First-principles data

Compound; Space group; System; Theory; Remark; Result; lab value
PbSn₃O₄; Cm; -; r2SCAN+rVV10; -; hole mass (harmonic mean over directions) 0.887 m_e; -
trigonal Te; P3₁21; -; PET-MAD-S 1.6+D3(BJ) (machine-learned potential); -; "shear modulus (Hill average) 9.38 GPa; Young's modulus (Hill average) 24.61 GPa; elastic constant C11 28.15 GPa; elastic constant C12 11.55 GPa; elastic constant C13 21.90 GPa; elastic constant C33 48.59 GPa"; shear modulus 16.7 GPa (A8), Young's modulus 41 GPa, C11 34.4 GPa (trigonal, single crystal, 298 K), C12 8.6 GPa (trigonal, single crystal, constant electric field), C13 24.9 GPa (single crystal), C33 72.2 GPa (single crystal, 295 K, sound velocity)
LuKTe₂; I4/mcm; lattice parameters set to LuTlTe₂ values; vdW-DF-C09; -; theoretical smallest direct gap 1.390 eV; -
TiSi2O6; C222; -; GGA-PBE; -; volume 16.0 Å³ per atom; -
VCr₂; P3̄m1; -; PET-OMat-S (machine-learned potential); -; energy of formation 0.28 eV per atom; -
In₂Mn₂O₇; Fd3̄m; antiferromagnetic order between adjacent (001) planes; GGA-PBEsol; -; "largest spin moment on one atom 2.681 μB; energy relative to the ferromagnetic start 21.05 meV per Mn atom"; -
WMoO₅; I4mm; -; GGA-PBEsol; -; density of states within about 0.2 eV of the Fermi level 0.395 states/eV per atom; -
Pd₃P₂S₈; P3̄m1; under uniaxial strain of +3% in the [11̄00] direction; rev-vdW-DF2; -; volume 23.1 Å³ per atom; unstrained Pd3P2S8 (P-3m1): volume 22.54 Å³/atom (diffraction)
Ge₈S₃Se₅; P2/m; -; PET-OMAD-S (machine-learned potential); -; bulk modulus 64 GPa; -
EuGe2-type CaSi2; P-3m1; -2.25% biaxial strain in the (11-20) plane, other dimensions held; WC; -; "density of states within about 0.2 eV of the Fermi level 0.201 states/eV per atom; mean Fermi velocity 6.513 10⁵ m/s"; -
trigonal Se; -; biaxial ε∥ = -1.2%, (101̄0) plane; PBE+D3(BJ); doubtful; mean electronic relative permittivity 21.20; unstrained Se (trigonal, P3121): electronic permittivity 7.7 (in the basal plane)
Ti₃HfCP₃; R3m; under uniaxial strain of -3% in the [0001] direction; GGA-PBE; -; "density of states within about 0.2 eV of the Fermi level 0.504 states/eV per atom; energy relative to the unstrained cell 7.139 meV/atom; uniaxial stress, positive in tension -5.006 GPa"; -
CsLuS₂; R3̄m; -; GGA-PBEsol; -; theoretical smallest direct gap 2.550 eV; -
SiSn; Amm2; -; r²SCAN; -; volume 22.0 Å³ per atom; -
NiCuAl2; P4/mmm; +3% uniaxial strain along [001]; GGA-PBEsol; -; mean transverse strain -1.145 %; -
Sc3CoC4; Immm; +4.5% biaxial strain in the (001) plane, other dimensions held; GGA-PBEsol; -; theoretical band gap 0.00 eV; unstrained Sc3CoC4 (Immm): band gap 0 eV (a metal, no gap)
BaMnF₄; Cmc2₁; -; PBE+U; -; volume 16.6 Å³ per atom; volume 15.93 Å³/atom (255 K, diffraction)
Ti₃Co₃Ge₂Si; P6̄2m; biaxial ε∥ = -0.5%, (0001) plane; GGA-PBE; doubtful: the average over energy may be far from the value at the Fermi level itself, and can even change the other way; density of states within about 0.2 eV of the Fermi level 0.817 states/eV per atom; -
CsCoCl₃; P6₃/mmc; -; GGA-PBEsol; doubtful: it includes the strain energy of another functional's geometry; energy of formation -1.23 eV per atom; -
GaBP₂; R3m; -; rev-vdW-DF2; -; volume 16.1 Å³ per atom; -
Ge₅Si₂C₃; Cm; under 8 GPa pressure; GGA-PBEsol; -; density of states within about 0.2 eV of the Fermi level 0.279 states/eV per atom; -
NiAgAl2; R3m; -1.5% biaxial strain in the (0001) plane; EAM (force field); doubtful: it relaxed to a cell whose proportions differ from the given one's by over 8%; "energy relative to the unstrained cell 4.237 meV/atom; mean in-plane stress, positive in tension -2.985 GPa"; -
LiZnN; P4̄3m; -; SCAN; -; mean electron mass 0.18 electron masses; -
MnP-type NiSi; Pnma; biaxial ε∥ = +2%, (001) plane; GGA-PBE; -; "longest distance from Ni to its first shell of neighbours 2.740 Å; strain normal to the (001) plane -1.767 %"; -